DFT results

Cd2Pb4S3Se3 (010) (C2/m), 6.2-Å-thick slab by HSE06 (remark: doubtful: the k-points may have missed a band edge, or a crossing of bands) -> calculated band gap 0.32 eV
CdHg5Te6 (P31m) by Stillinger-Weber (force field) -> transverse speed of sound in a polycrystal 1.407 km/s, elastic Debye temperature 145.6 K
MgS8V4 (001) (F-43m), 14.6-Å-thick slab by r2SCAN -> ionization energy 5.94 eV
Au3CuSn4 (P-3m1), neutral Au vacancy defect (site 3 of 4), supercell size: 48 atoms by HSE06 -> density of states within about 0.4 eV of the Fermi level 0.314 states/eV per atom
Ge11Sn5 (P-4m2) by r2SCAN+D3(BJ)-ATM -> calculated gap between filled and empty levels 0.000 eV
In5P3As2 (C2/m), Ge substituting for P (site 2 of 2), 1 in 9 by PBEsol -> density of states within about 0.4 eV of the Fermi level 0.480 states/eV per atom
La2Mg (110) (P4/mmm), 10.6-Å-thick slab by SG4 -> work function 2.98 eV
Hf2Se6Ti, free-standing 2D crystal by LDA -> ionization energy 5.63 eV
Nb24Te7Br (Pmmm), middle pair by r2SCAN (remark: doubtful) -> interaction energy of the pair (negative for attraction) 0.005 eV
SiP (Pnnm) by HSE06 -> volume 20.4 Å³/atom; vs experiment: SiP (Cmc21): volume = 20.64 Å³/atom (293 K, diffraction)
PbZrO3 (P21/c) by HISS -> calculated widest gap near the Fermi level 4.401 eV, calculated gap between filled and empty levels 4.401 eV
AgCaF4 (I4_1/a) by r2SCAN -> lattice constant a 5.736 Å, lattice constant c 9.991 Å, density 4.524 g/cm³, mean distance to the nearest neighbour 2.135 Å, shortest distance between two atoms 2.102 Å
In3Ir (001) (Cmcm), 8.7-Å-thick slab by r2SCAN -> work function 3.99 eV
TiCu8 (I4/mmm), Pt substituting for Cu (next to 10 Cu and 2 Ti), 1 in 24 by LDA -> density of states within about 0.4 eV of the Fermi level 0.613 states/eV per atom
Nb2PdSi2 (P4/mbm), Nb-site Hf, sublattice concentration 1/12 by OFR2 (remark: doubtful: it includes the strain energy of another functional's geometry) -> substitution energy -0.57 eV
Ni2S3Se (P-3m1), free-standing 2D crystal, thickness 1 layer by optB88-vdW -> electron affinity 5.32 eV